{"formula": "Nd3Ga3Ge2O10S3", "sg": "P-62c", "xc": "r²SCAN+D3", "remark": "4f levels left out", "calculated energy gap [eV]": 3.8}
{"formula": "hexagonal intermetallic Ce7Ni3", "sg": "P63mc", "xc": "r²SCAN", "μ_spin(Ce) [μ_B]": 0.90}
{"formula": "cubic potassium osmium oxide (KOs2O6)", "sg": "Fd-3m", "xc": "revPBE", "formation energy per atom [eV/atom]": -1.1}
{"formula": "orthorhombic lutetium cobalt carbide (LuCoC2)", "sg": "Amm2", "xc": "rVV10", "formation energy per atom [eV/atom]": -0.3}
{"formula": "rhombohedral KIO3", "xc": "r²SCAN+rVV10", "average volume per atom [A^3/atom]": 17, "experimental value": "KIO3 (P1): volume = 17.78 Å³/atom (diffraction)"}
{"formula": "empressite (AgTe)", "xc": "MS2", "average volume per atom [A^3/atom]": 25, "experimental value": "volume = 25.74 Å³/atom (diffraction)"}
{"formula": "tetragonal cesium silver titanium sulfide (Cs2Ag2TiS4)", "sg": "P42/mcm", "xc": "revPBE+D3", "calculated min. direct gap [eV]": 1.84}
{"formula": "hexagonal intermetallic CsTi3Bi5", "sg": "P6/mmm", "xc": "BLYP", "net magnetization [μB per atom]": 0.0}